DFT results

La9ScAl4S21 (space group R3)
functional: r2SCAN
volume: 24 Å³ per atom

Nb4ReN2 (space group I4/mmm)
functional: r2SCAN
formation energy: -0.9 eV per atom

BaMnAlF7 (space group C2/c)
functional: r2SCAN+U, with HSE06's ε∞
highest vibration at Γ, with the longitudinal shift: 691 cm⁻¹
polar coupling factor 1/ε∞ − 1/ε0: 0.361

spinel MgRh2O4, (100) surface plane
functional: r2SCAN
remark: may be polar
surface energy: 1.9 J/m²

BiInS3 (space group Pnma)
functional: r2SCAN
electronic permittivity: 8.44
lowest optical vibration: 24 cm⁻¹
highest vibration at Γ, with the longitudinal shift: 318 cm⁻¹
largest principal refractive index: 3.03
mean Born charge of In: 3.69 e

HgSn6 (space group Cmcm)
functional: r2SCAN+rVV10
shear modulus: 22 GPa
Young's modulus: 56 GPa

InGa3O6 (space group R3)
functional: HSE06
calculated least direct gap: 4.04 eV
calculated band gap with spin-orbit coupling: 3.90 eV
measured: (In0.25Ga0.75)2O3 (alloy): band gap 4.55 eV (PLD film); In0.5Ga1.5O3 (alloy, monoclinic beta-Ga2O3 type (dominant), C2/m): band gap 4.55 eV (film)

TlPS4 (space group I-4)
functional: r2SCAN+rVV10
bulk modulus: 25 GPa

CsFe3Te3 (space group P-3), double counting: fixed, bands: r2scan, kelvin: 600
functional: r2SCAN+DMFT at 600 K with a fixed double counting, paramagnetic, with an assumed rate for phonons
resistivity at 600 K by DMFT: 641 μΩ cm
paramagnet's Seebeck coefficient at 600 K by DMFT: -10 μV/K

Pb3Cd2O8 (space group P63mc), (11-24) surface plane
functional: r2SCAN
remark: may be polar
surface energy: 0.9 J/m²

CdGa3SnP5 (space group P1), (2-10) surface plane
functional: r2SCAN+rVV10
surface energy: 0.9 J/m²

TbZrSe2 (space group R-3m)
functional: r2SCAN
density: 7.61 g/cm³
energy above competing phases: 207 meV/atom
states at Fermi level: 0.42 per eV per atom

Sr2La3B24H4 (space group I4/mmm)
functional: r2SCAN
density: 4.12 g/cm³
energy above competing phases: 15 meV/atom
cohesive energy: 5.83 eV/atom
states at Fermi level: 0.08 per eV per atom

MgZn2Sb3 (space group P21/c)
functional: r2SCAN
bulk modulus: 41 GPa

HZO (space group P-4m2)
functional: DD-r2SCANH with spin-orbit coupling
calculated band gap: 6.7 eV

Sc4NbN5 (space group I4/m)
functional: r2SCAN
formation energy: -2.0 eV per atom

MgAl2SiAs4 (space group I-42m), temperature: 300
functional: Boltzmann equation in PET-MAD, on a structure that the potential relaxed and DFT didn't
mean lattice thermal conductivity at 300 K by the Boltzmann equation in a learned potential: 38.10 W/(m K)
lattice thermal conductivity in its best direction at 300 K by the Boltzmann equation in a learned potential: 38.40 W/(m K)
lattice thermal conductivity in its worst direction at 300 K by the Boltzmann equation in a learned potential: 37.50 W/(m K)
ratio of the best direction's lattice thermal conductivity to the worst's at 300 K by the Boltzmann equation in a learned potential: 1.02
mean lattice thermal conductivity with one isotope of each element at 300 K by the Boltzmann equation in a learned potential: 38.39 W/(m K)
mean width of the phonons, as a share of their frequency, at 300 K by the Boltzmann equation in a learned potential: 0.42 %

TaWSi4 (space group P4/mmm), (102) surface
functional: r2SCAN
surface energy: 2.3 J/m²

Mg7Ti9N16 (space group R-3m)
functional: r2SCAN
lowest plasma frequency of any direction: 1.77 eV
highest plasma frequency of any direction: 3.02 eV
plasma frequency along a: 3.02 eV
plasma frequency along b: 3.02 eV
plasma frequency along c: 1.77 eV
root-mean-square Fermi velocity: 4.17 10⁵ m/s

NaCaLa2Rh4O12 (space group Pm)
functional: r2SCAN
volume: 12 Å³ per atom

AgCuZn2Au2Si2Te8 (space group P1)
functional: HSE06
calculated least direct gap: 1.16 eV

kyanite (Al2SiO5) (space group P-1)
functional: r2SCAN
density: 3.67 g/cm³
energy above competing phases: -6 meV/atom
cohesive energy: 6.46 eV/atom
measured: density 3.6 g/cm³ (kyanite, specific gravity)

ZnCoRhO4 (space group Imma)
functional: r2SCAN
density: 6.78 g/cm³
energy above competing phases: 11 meV/atom
cohesive energy: 4.60 eV/atom

Sc2TaB6 (space group P6/mmm), (0001) surface plane
functional: r2SCAN
surface energy: 3.3 J/m²